r2SCAN run on Cu3FeSi8P12 [P1] finished: V/N = 18 Å³/atom
r2SCAN run on LaCoAl4 [Pmma] finished: V/N = 18 Å³/atom; vs lab value: volume 18.40 Å³/atom (diffraction)